[HSE06] ordered Cs0.5Rb0.5SbS2 (C2), (100) facet, film 7.9 angstroms in thickness: calculated band gap = 2.8 eV
[PBEsol] SnAuCa4N2 (Amm2) (remark: without LO-TO splitting): top optical phonon = 465 cm⁻¹
[LDA] Na3Ca3AlP4 (P63mc), Si substituting for P (4-fold site), 1 in 16 (remark: doubtful: the moment doesn't fit the electron count, so bands are partly filled on this k-mesh): net spin moment of the cell = 0.898 μB, largest spin moment on one atom = 0.492 μB
[vdW-DF3-opt1] ordered Hf0.25Zr0.5Ti0.25N (P-6m2), W dopant on a Ti site, substitution level 1/4: density of states within about 0.4 eV of the Fermi level = 0.321 states/eV per atom
[HISS] Mo2TiSe6 (P3m1), As dopant on a Se site (site 6 of 6), substitution level 1/24: density of states within about 0.4 eV of the Fermi level = 0.140 states/eV per atom
[r2SCAN] AlN (F-43m), Na substituting for Al, 1 in 27: lattice constant a = 4.393 Å, mean distance from the doped site to its 4 nearest neighbours = 2.174 Å, change in volume per atom = 1.620 %
[r2SCAN] Ta3Zr2Si4 (P21/c), neutral vacant Si site (next to 1 Si, 5 Ta and 3 Zr), 36-atom host supercell, chemical potentials taken from the elemental phases: defect formation energy = 2.8 eV
[TASK] Si2CN4 (Pc), Fe dopant on a Si site, substitution level 1/8: net spin moment of the cell = 4 μB, largest spin moment on one atom = 3.910 μB
[TM] SrMn2Sb2 (P-3m1), Sn substituting for Sb, 1 in 12: calculated gap between filled and empty levels = 0.000 eV
[PBEsol] Cu3Pd, (100)-oriented slab, thickness ≈ 7 Å, Li substituted for the outermost Cu: density of states within about 0.2 eV of the Fermi level = 0.400 states/eV per atom
[HSE06+D3] La2GeI2 (R-3m), sheet, 2 layers: electron affinity = 4.4 eV
[PET-OMat-S (machine-learned potential)] Cu2Hf (P6/mmm): volume = 15 Å³ per atom
[rev-vdW-DF2] Mo4HfSc (F-43m), Nb dopant on a Mo site, substitution level 1/16: density of states within about 0.4 eV of the Fermi level = 0.887 states/eV per atom
[HSE06] Ti4GeC2Bi (P-6m2), (11-20) facet, film 6.3 angstroms in thickness (remark: doubtful: it includes the strain energy of another functional's geometry): surface energy = 1.8 J/m²
[r2SCAN] SnAuSb2 (I-42d): density of states within about 0.4 eV of the Fermi level = 0.433 states/eV per atom
[CAM-B3LYP] GdNbO4 (C2/c): calculated widest gap near the Fermi level = 8.219 eV, calculated gap between filled and empty levels = 8.219 eV, largest spin moment on one atom = 6.846 μB [measured: band gap = 4.93 eV (monoclinic fergusonite, powder, UV-vis diffuse reflectance)]
[r2SCAN] Sc2Ca2Sb2P (I4/mmm), neutral vacant Sc site, 35-atom host supercell: mean outward shift of the defect site's first shell of neighbours = -0.298 Å, largest shift of a host atom = 0.299 Å
[EAM (force field)] Co7Cu2Ag (Amm2): shear modulus (Hill average) = 50.08 GPa, Young's modulus (Hill average) = 135.6 GPa, highest zone-centre vibration of the computed cell = 296.0 cm⁻¹, energy of mixing from Co7Ag3 and Co7Cu3 in the Amm2 structure = 4.936 meV/atom, Poisson's ratio (Hill average) = 0.354, longitudinal speed of sound in a polycrystal = 4.963 km/s
[WC] AgAuK2O4 (Amm2), neutral vacant Au site, 32-atom host supercell: net spin moment of the cell = 2.974 μB, largest spin moment on one atom = 0.600 μB
[r2SCAN] TiTaCo2 (P4/mmm), neutral Ti-on-Ta antisite, 32-atom cell: density of states within about 0.4 eV of the Fermi level = 0.768 states/eV per atom
[DD-RSH-CAM] AlYN2 (P-4m2), neutral vacant Y site, 32-atom host supercell: calculated widest gap near the Fermi level = 1.186 eV, calculated gap between filled and empty levels = 1.186 eV, net spin moment of the cell = 3 μB, largest spin moment on one atom = 0.603 μB
[PBEsol+DMFT] Al2MgO4 spinel (Fd-3m), Ti dopant on a Mg site, substitution level 1/8: largest lasting moment of a d shell in the paramagnet = 1.948 μB, largest instantaneous moment of a d shell = 2.046 μB
[PBEsol] Fe3MgC (R-3m), P dopant on a C site, substitution level 1/7: density of states within about 0.4 eV of the Fermi level = 0.855 states/eV per atom, spin polarisation near the Fermi level = -46.95 %, net spin moment of the cell = 27.53 μB, largest spin moment on one atom = 1.414 μB
[PBEsol] SnGeSi (I-4m2): calculated gap between filled and empty levels = 0.155 eV